| Compound | Space group | Case | Method | Remark | Result | observed |
|---|---|---|---|---|---|---|
| CdHgTe2 | R3m | - | revTPSS | doubtful: it includes the strain energy of another functional's geometry | formation energy -0.23 eV/atom | - |
| LiCl | P3m1 | - | TASK | - | computed widest gap near the Fermi level 9.339 eV; computed gap between filled and empty levels 9.339 eV | LiCl (NaCl structure, Fm-3m): band gap 9.4 eV |
| Mg$_3$CdZn$_2$O$_6$ | P3m1 | Fe atom occupying a Zn lattice site (Fe$_\text{Zn}$) (site 1 of 2), sublattice concentration 1/6 | PBE | - | lattice constant a 3.342 Å; lattice constant c 16.11 Å; mean distance from the doped site to its 4 nearest neighbours 1.977 Å; change in volume per atom 0.093 % | - |
| Pd2Si | I4/mmm | under +1.5% of biaxial strain in the (001) plane | rev-vdW-DF2 | - | density of states within about 0.4 eV of the Fermi level 0.418 states/eV per atom | - |
| δ-HfN | - | - | WC | - | density of states within about 0.2 eV of the Fermi level 0.301 states/eV per atom; mean Fermi velocity 11.01 10⁵ m/s | - |
| NaTaO$_3$ | R3c | - | WC | - | formation energy -2.69 eV/atom | NaTaO3 (orthorhombic perovskite, Pnma): formation enthalpy -1378 kJ/mol (powder, 298 K, oxide melt solution calorimetry with thermochemical cycle) |
| FeNiB2 | Amm2 | (010) surface, 4.3 Å film | PBEsol | - | work function 4.83 eV | - |
| WMoTe$_4$ | Pmma | 2D sheet, 1L | PBE0@PBE | - | ionization energy 5.26 eV | - |
| AlB3P4 | P-43m | - | PBE | - | density 2.729 g/cm³; mean distance to the nearest neighbour 2.063 Å; lattice constant a 4.814 Å; mean distance from Al to its 4 nearest neighbours 2.238 Å; mean distance from B to its 4 nearest neighbours 2.038 Å | - |
| NaLiC2 | Imm2 | (100) surface, 6.1 Å film | PET-OMat-S (machine-learned potential) | - | surface energy 0.36 J/m2 | - |
| MgCuAl2 | Cmcm | (001) surface, 7.0 Å film | BLYP | doubtful: it includes the strain energy of another functional's geometry | surface energy 1.03 J/m2 | - |
| Heusler LiPd$_2$Ge | - | neutral Li on the Pd site (Li$_\text{Pd}$), 32-atom cell, μ$_i$ = μ$_i$(pure element) | PET-OMAD-S (machine-learned potential) | - | formation energy 0.26 eV | - |